At the DFT-r2SCAN level, the monoclinic Ag2O3Pd(110) surface (Cm) (remark: may be polar) shows a surface energy of 0.92 J/m2. According to an independent-particle absorption spectrum (r2SCAN, shifted to HSE06's gap), orthorhombic GaO (Pbca) has a calculated height of the onset of absorption above the band gap of 0.02 eV, a birefringence at 589 nm of 0.180 and a refractive index at 589 nm of 2.06. At the rev-vdW-DF2 level, In4Sb3 (R-3m) shows a volume of 28.7 Å³/atom. At the DFT-r2SCAN level, orthorhombic HfSnTe3 (Fddd) shows a calculated least direct gap of 0.93 eV. According to r2SCAN+rVV10, the NiAs-type MgTe(10-10) surface has a surface energy of 0.61 J/m2. According to HSE06, on the structure from r2SCAN, YMnNbO6 (Cm) has an electronic permittivity of 4.87. At the DFT-r2SCAN level, monoclinic GaS (P2/m) shows a volume of 23.2 Å³/atom. When GaS (P63/mmc) is measured, the volume is 21.57 Å³/atom (diffraction). According to r2SCAN+rVV10, trigonal Cl3Hf2K6ScTe6 (P-31m) (remark: the magnetic order is undecided) has a largest atomic moment of 0.06 μB, a magnetisation of 0.01 T, a size of the spin polarisation at Fermi level of 8 % and a lead of parallel spins over the best other order of 1 meV per magnetic atom. According to DFT-r2SCAN, orthorhombic MoOsRe2 (Pmm2) has a formation energy of 0.07 eV/atom. At the Boltzmann equation in r2SCAN+rVV10 level, trigonal BS (P-3m1) (temperature: 300) shows a mean width of the phonons, as a share of their frequency, in r2SCAN with dispersion forces at 300 K of 0.2 % and a share of the lattice thermal conductivity that is tunnelling between modes at 300 K by the Boltzmann equation in r2SCAN of 0.11 %. At the DFT-r2SCAN level, Pd5CuHg3 (I4mm) shows a volume of 16.2 Å³/atom. According to r2SCAN+rVV10, monoclinic BiIO7S (P21/c) has a bulk modulus of 58 GPa. At the r2SCAN+rVV10 level, tetragonal BeCl2 (P42/nmc) (temperature: 300) shows a lattice thermal conductivity along c at 300 K by the Boltzmann equation in r2SCAN of 1.10 W/(m K). At the r2SCAN+rVV10 level, rhombohedral Ga3GeTe2 (R3m) shows a volume of 27.6 Å³/atom. According to DFT-r2SCAN, CaLuHf2N4 (P2/m) has a formation energy of -1.93 eV/atom. According to r2SCAN+DMFT at 600 K, paramagnetic, with an assumed rate for phonons, NaNi4O5 (P-1) (double counting: following, bands: r2scan, kelvin: 600) has a resistivity at 600 K by DMFT of 454 μΩ cm. According to linear response in r2SCAN, Nb2In2N (P63/mmc) (spin-orbit: if heavy) has an electron-phonon coupling λ of 0.90. At the r2SCAN+U level, the (100) surface of Mn2Ge3O8 (C2/m) shows an ionization energy of 4.44 eV. At the DFT-r2SCAN level, the hexagonal N2TaTi(20-21) surface (P63/mmc) shows a surface energy of 2.16 J/m2. At the DFT-r2SCAN level, BiTiVO6 (P21212) shows a density of 6.14 g/cm³, an energy above competing phases of 55 meV/atom and a cohesive energy of 5.65 eV/atom. At the r2SCAN+rVV10 with the gap of HSE06, with independent particles level, monoclinic ordered Na0.125Li0.875Mg0.5Cd0.5Bi (Cm) shows a film's extinction coefficient k at 365 nm of 2.64 and a film's refractive index n at 365 nm of 3.83. According to r2SCAN+rVV10, monoclinic Ba2O6PbTl (C2/m) has a volume of 15.6 Å³/atom. According to DFT-HSE06, CuPt-ordered GaAlAs2 (R3m) has a calculated least direct gap of 1.72 eV. At the DFT-r2SCAN level, the tetragonal Si2Ta(101) surface (I4/mmm) shows a work function of 4.90 eV. In experiments on Si2Ta (P6222), the work function is 4.71 eV (298 K).